Calculated properties

compound & space group & system & functional & result & measured \\
\hline
Al7P3As2Sb2 & R3m & - & PBEsol & shear modulus (Hill average) 37.49 GPa; Young's modulus (Hill average) 95.46 GPa; elastic constant C11 126.6 GPa; elastic constant C12 44.07 GPa; elastic constant C13 37.71 GPa & - \\
HfZr3O8 & Pmm2 & - & PBE & shear modulus (Hill average) 42.99 GPa; Young's modulus (Hill average) 118.8 GPa & - \\
β′-AgMg & - & - & MACE-MPA-0 (machine-learned potential) & shear modulus (Hill average) 23.39 GPa; Young's modulus (Hill average) 61.81 GPa; elastic constant C11 70.64 GPa; elastic constant C12 51.25 GPa; elastic constant C44 41.58 GPa; Poisson's ratio (Hill average) 0.322 & C11 = 84 GPa (B2, single crystal, 298 K), C12 = 56.4 GPa (at 300 K, by ultrasonic pulse-echo, on a single crystal), C44 = 47.55 GPa (beta', single crystal, 300 K) \\
Ag5AsS4 & #36 & - & MACE-MPA-0 (machine-learned potential) & shear modulus (Hill average) 9.29 GPa; Young's modulus (Hill average) 24.20 GPa; Poisson's ratio (Hill average) 0.303; longitudinal speed of sound in a polycrystal 2.415 km/s; transverse speed of sound in a polycrystal 1.284 km/s; elastic Debye temperature 152.7 K & - \\
Pb2FeTaO6 & #123 & - & PET-OMat-S (machine-learned potential) & shear modulus (Hill average) 78.57 GPa; Young's modulus (Hill average) 202.5 GPa; elastic constant C11 309.5 GPa; elastic constant C12 101.3 GPa; elastic constant C13 97.28 GPa; elastic constant C33 237.8 GPa & - \\
Y3Sc2InN6 & Cm & - & PET-OMat-S (machine-learned potential) & shear modulus (Hill average) 107.4 GPa; Young's modulus (Hill average) 264.8 GPa & - \\
AuGa2 & #225 & - & SevenNet-0 (machine-learned potential) & shear modulus (Hill average) 9.41 GPa; Young's modulus (Hill average) 26.88 GPa; elastic constant C11 69.60 GPa; elastic constant C12 59.92 GPa; elastic constant C44 14.65 GPa; Poisson's ratio (Hill average) 0.429 & - \\
half-Heusler ScNiSb & F-43m & - & PBEsol & shear modulus (Hill average) 73.88 GPa; Young's modulus (Hill average) 182.8 GPa; elastic constant C11 219.9 GPa; elastic constant C12 64.05 GPa; elastic constant C44 71.29 GPa & - \\
MnFe2CuGe2 & #156 & - & MACE-MPA-0 (machine-learned potential) & shear modulus (Hill average) 39.87 GPa; Young's modulus (Hill average) 107.3 GPa; elastic constant C11 210.8 GPa; elastic constant C12 114.5 GPa; elastic constant C13 58.71 GPa; elastic constant C33 173.6 GPa & - \\
W2TeO9 & #65 & - & PBE & shear modulus (Hill average) 110.4 GPa; Young's modulus (Hill average) 270.7 GPa; Poisson's ratio (Hill average) 0.226; longitudinal speed of sound in a polycrystal 7.304 km/s; transverse speed of sound in a polycrystal 4.346 km/s & - \\
ZnWO4 & #216 & constrained to the ZnTeO4 lattice & MACE-MPA-0+D3(BJ) (machine-learned potential) & shear modulus (Hill average) 9.95 GPa; Young's modulus (Hill average) 28.10 GPa; elastic constant C11 60.90 GPa; elastic constant C12 49.38 GPa; elastic constant C44 14.36 GPa; Poisson's ratio (Hill average) 0.412 & - \\
HfTiTa2Si8 & #6 & - & PET-OMAD-S (machine-learned potential) & shear modulus (Hill average) 83.26 GPa; Young's modulus (Hill average) 210.4 GPa; Poisson's ratio (Hill average) 0.263; longitudinal speed of sound in a polycrystal 5.822 km/s; transverse speed of sound in a polycrystal 3.301 km/s; elastic Debye temperature 445.9 K & - \\